Simulation summary

crystal  symmetry  system  functional  V/N [Å3/atom]  expt.
ordered Ge0.75Si0.25  P-4m2  -  revPBE  24.0  -
Ca2ZnN2  I4/mmm  at 16 GPa  DFT (PBEsol)  13.6  Ca2ZnN2 (I4/mmm) at ambient pressure: volume = 16.26 Å³/atom (diffraction)
LaPd2Ge2  I4/mmm  -  r2SCAN meta-GGA  19.5  -
CsAu  Pm-3m  +1.6% biaxial strain in the (110) plane  DFT (PBEsol)  36.5  unstrained CsAu (Pm-3m): volume = 38.60 Å³/atom (293 K, diffraction)
L12 TiPd3  Pm-3m  -  PW91  15.1  volume = 13.94 Å³/atom (diffraction)
C49 TiSi2  Cmcm  -  DFT-LDA  13.7  TiSi2 (Fddd): volume = 14.14 Å³/atom (diffraction)
cubic BaF2  Fm-3m  -  PET-OMat-S (machine-learned potential)  20.7  volume = 19.86 Å³/atom (diffraction)
KNa2CuO2  I4mm  at 12 GPa  PET-OMat-S+D3(BJ) (machine-learned potential)  13.5  -
B1 KF  -  -  DFT (PBE)  19.9  volume = 19.11 Å³/atom (diffraction)
ZnSiN2  P3m1  +1% biaxial strain in the (0001) plane  DFT (PBEsol)  10.6  -
rhombohedral Al4C3  R-3m  at 12 GPa  r2SCAN meta-GGA  10.7  Al4C3 (R-3m) at ambient pressure: volume = 11.42 Å³/atom (diffraction)
Zr4CN3  P4/mmm  -  DFT (PBEsol)  12.0  -
Zn2SSe  P3m1  -  PET-OMAD-S (machine-learned potential)  20.8  -
O3-NaScO2  R-3m  +1% biaxial strain in the (0001) plane  DFT (PBEsol)  11.8  unstrained NaScO2 (R-3m): volume = 11.77 Å³/atom (diffraction)
cubic CeO2  -  (001) in-plane biaxial strain of +2%  DFT (PBEsol)  13.5  unstrained CeO2 (Fm-3m): volume = 13.18 Å³/atom (298 K, diffraction)
α-Pt2Si  -  -  DFT (PBEsol)  15.3  volume = 15.49 Å³/atom (diffraction)